{"compound": "AuHgPb8", "space_group": "C222", "system": "-1.5% biaxial strain parallel to (010)", "method": "vdW-DF-cx", "remark": "doubtful", "D(EF) [states/eV per atom]": 0.386}
{"compound": "In2GaAl3N6", "space_group": "Cm", "method": "MACE-MPA-0 (machine-learned potential)", "heat of formation [eV atom⁻¹]": -0.76}
{"compound": "wurtzite cuprous iodide", "observed": "volume = 28.51 Å³/atom (diffraction)", "method": "GFN1-xTB (tight binding)", "average volume per atom [A^3/atom]": 29.7}
{"compound": "Al2B4N3P3", "space_group": "P3m1", "method": "rev-vdW-DF2", "unit cell dimension a [angstrom]": 3.010, "c-axis lattice parameter [angstrom]": 18.30, "density ρ [g/cm3]": 2.684, "mean NN distance [angstrom]": 1.824}
{"compound": "Ag2Mg2CO", "space_group": "R3m", "method": "PBEsol+D3(BJ)", "DOS within ~0.2 eV of EF [states/eV per atom]": 0.236}
{"compound": "Ta2GeC", "space_group": "P3m1", "method": "SevenNet-l3i5 (machine-learned potential)", "G_Hill [GPa]": 24.56, "Young's modulus E in the Hill approximation [GPa]": 69.49, "elastic stiffness c11 [GPa]": 162.7, "elastic stiffness c12 [GPa]": 90.40, "elastic stiffness c13 [GPa]": 127.8, "elastic stiffness c33 [GPa]": 282.9}
{"compound": "Ge6Si5C", "space_group": "P3m1", "method": "DFT-r2SCAN", "DOS within ~0.4 eV of EF [states/eV per atom]": 0.081}
{"compound": "InGaAlN3", "space_group": "Cm", "system": "+2.4% uniaxial strain along [100]", "method": "PET-MAD-S 1.6 (machine-learned potential)", "average volume per atom [A^3/atom]": 12.4}
{"compound": "ordered InTe0.5S0.5", "space_group": "Fmmm", "system": "-1% biaxial strain parallel to (100)", "method": "DFT-r2SCAN", "unit cell dimension a [angstrom]": 7.014, "cell parameter along the b axis [angstrom]": 11.63, "c-axis lattice parameter [angstrom]": 11.65, "density ρ [g/cm3]": 5.439, "mean NN distance [angstrom]": 2.830, "shortest S–X distance (X in the first shell) [angstrom]": 2.505}
{"compound": "ordered In0.5Ga0.5P", "space_group": "P3m1", "system": "-1.2% biaxial strain parallel to (0001)", "method": "DFT-PBEsol", "strain energy per atom [meV per atom]": 3.417, "mean biaxial stress (tension positive) [GPa]": -1.974}
{"compound": "Pb2HfSnO6", "space_group": "P4mm", "method": "DFT-r2SCAN", "reciprocal of the direction-averaged inverse hole effective mass [m_0]": 0.919}
{"compound": "Ba2CuS3", "space_group": "P-6", "method": "CHGNet 0.3.0 (machine-learned potential)", "average volume per atom [A^3/atom]": 35.2}
{"compound": "InGaSSe", "space_group": "P3m1", "system": "+2.4% biaxial strain in the (0001) plane", "method": "MACE-MPA-0+D3(BJ) (machine-learned potential)", "average volume per atom [A^3/atom]": 26.9}
{"compound": "HfTaC2", "space_group": "P4/mmm", "method": "DFT-r2SCAN", "Debye temperature (elastic) [K]": 581.9}
{"compound": "Ge2BiSbS5", "space_group": "Cm", "system": "-1.5% [001] uniaxial strain", "method": "DFT-r2SCAN", "unit cell dimension a [angstrom]": 12.30, "cell parameter along the b axis [angstrom]": 5.517, "c-axis lattice parameter [angstrom]": 8.564, "density ρ [g/cm3]": 4.748, "mean NN distance [angstrom]": 2.466, "shortest Ge–X distance (X in the first shell) [angstrom]": 2.349}
{"compound": "CdHgTe2", "space_group": "P3m1", "method": "vdW-DF-cx", "average volume per atom [A^3/atom]": 35.0}